Simulation summary

Calculations on the (010) surface of Sr2GeO4 (Fddd) (10.4 Å film) with r2SCAN meta-GGA yield an electron affinity of 2.09 eV. Calculations on a neutral Pb monovacancy (V$_\text{Pb}$) in PbOsO$_3$ (I4$_1$/amd, No. 141) (supercell size: 40 atoms) with r2SCAN meta-GGA yield a mean outward shift of the defect site's first shell of neighbours of 0.081 Å and a largest shift of a host atom of 0.113 Å. Calculations on Sn$_2$Te (P2$_1$/m, No. 11) with HSE12s+SOC yield a calculated band gap of 0.00 eV. With optB88-vdW, we obtain for the (100) surface of Nb$_3$Ru (Immm, No. 71) (film 9.6 angstroms in thickness) a density of states within about 0.2 eV of the Fermi level of 1.031 states/eV per atom. With HSE06 hybrid DFT, we obtain for BaSr$_3$Ni$_2$H$_8$ (Amm2, No. 38) a density of 4.122 g/cm³, a mean distance to the nearest neighbour of 2.050 Å, a lattice constant a of 5.438 Å, a lattice constant b of 5.436 Å, a lattice constant c of 14.33 Å and a mean distance from Sr to its 8 nearest neighbours of 2.594 Å. Calculations on the (111) surface of Sc$_2$Ni$_6$B (Fm-3m, No. 225) (film 17.3 angstroms in thickness) with DFT-LDA yield a work function of 4.68 eV. Calculations on substitutional K on the Rb site in RbH3O2 (Cmc21) (1-in-6 replacement) with r2SCAN meta-GGA yield a substitution energy of 0.00 eV. Calculations on a neutral C monovacancy (V$_\text{C}$) in Ti$_3$SnC (Cmcm, No. 63) (supercell size: 30 atoms) with r2SCAN meta-GGA yield a mean outward shift of the defect site's first shell of neighbours of 0.039 Å and a largest shift of a host atom of 0.100 Å. Calculations on a substitutional As impurity at the P site (As$_\text{P}$) in hexagonal copper(I) phosphide (substitution level 1/6) with HISS yield a density of states within about 0.4 eV of the Fermi level of 0.060 states/eV per atom. Calculations on a substitutional Cu atom (Cu$_\text{Au}$) in hcp gold (P6$_3$/mmc, No. 194) (substitution level 1/36) with r2SCAN meta-GGA (remark: doubtful) yield a substitution energy of -0.02 eV. Calculations on a neutral Ga monovacancy (V$_\text{Ga}$) (site 2 of 2) in delta-gallium oxide (supercell size: 40 atoms) with AM05 yield a net spin moment of the cell of 3 μB and a largest spin moment on one atom of 0.241 μB. Calculations on a film with its surfaces parallel to the (110) planes of SnAu (approximately 15 Å thick, with Bi on the outermost Sn sites) with DFT-LDA yield a work function of 4.32 eV. Calculations on the (11-20) surface of BaVRuO$_6$ (P312, No. 149) (film 10.2 angstroms in thickness) with HSE06 hybrid DFT (remark: not the ground state) yield a surface energy of 0.22 J/m2. With SCAN+rVV10, we obtain for a substitutional Cr impurity at the vanadium site (Cr$_\text{V}$) (8-fold site) in V$_5$BGe$_3$ (P6$_3$/mcm, No. 193) (substitution level 1/20) a density of states within about 0.4 eV of the Fermi level of 0.723 states/eV per atom. Calculations on Pt$_4$SnGe$_3$Se$_4$ (P1, No. 1) with DFT (PBEsol) (remark: doubtful: the gap is so narrow that the bands may be inverted) yield an electron effective mass of 0.17 m_e. Calculations on a substitutional As impurity at the Ge site (As$_\text{Ge}$) in scandium monogermanide (C2/c, No. 15) (substitution level 1/14) with MACE-MPA-0 (machine-learned potential) yield a substitution energy of -0.45 eV. Calculations on a substitutional Ge impurity at the Al site (Ge$_\text{Al}$) in BaZn$_3$Al$_4$ (P4/mmm, No. 123) (substitution level 1/16) with DFT-LDA yield a density of states within about 0.4 eV of the Fermi level of 0.343 states/eV per atom. Calculations on the (010) surface of PdZn$_5$ (Cmmm, No. 65) (film 17.3 angstroms in thickness) with DFT (PBEsol) yield a surface energy of 1.31 J/m2. Calculations on neutral antisite Pt on the Al sublattice (Pt$_\text{Al}$) in Ba$_2$CaPt$_7$Al$_2$ (R-3m, No. 166) (48-atom simulation cell, with respect to the elemental phases) with HSE06 hybrid DFT (remark: doubtful: it includes the strain energy of another functional's geometry) yield a formation energy of 2.16 eV. With r2SCAN meta-GGA, we obtain for Ag2SnFCl5 (I4mm) (remark: doubtful: it relaxed to a cell whose proportions differ from the given one's by over 8%) an electron effective mass of 0.44 m_e. As measured, VCoSi (Pnma) has a volume of 12.23 Å³/atom (293 K, diffraction). With DFT (PBEsol), we obtain for VCoSi (P63mc) a volume of 11.9 Å³/atom. As measured, undoped Cu2ZnSiSe4 (wurtz-stannite, Pmn21) has a band gap of 2.2 eV (indirect, E parallel to c, extrapolated to 0 K). Calculations on a neutral Si vacancy in Cu2ZnSiSe4 (I-42m) (32-atom cell) with HSE06 hybrid DFT (remark: doubtful: the run may have ended in a false, metastable or unconverged electronic or spin state) yield a calculated widest gap near the Fermi level of 1.312 eV and a calculated gap between filled and empty levels of 0.000 eV. With HSE06 hybrid DFT, we obtain for In$_4$AlP$_3$As$_2$ (I-4m2, No. 119) a calculated band gap of 1.41 eV. With r2SCAN meta-GGA, we obtain for neutral antisite Pt on the Co sublattice (Pt$_\text{Co}$) in CoPt$_4$ (I4/mmm, No. 139) (supercell size: 25 atoms) a density of states within about 0.4 eV of the Fermi level of 1.088 states/eV per atom, a spin polarisation near the Fermi level of -20.28 % and a largest spin moment on one atom of 2.247 μB.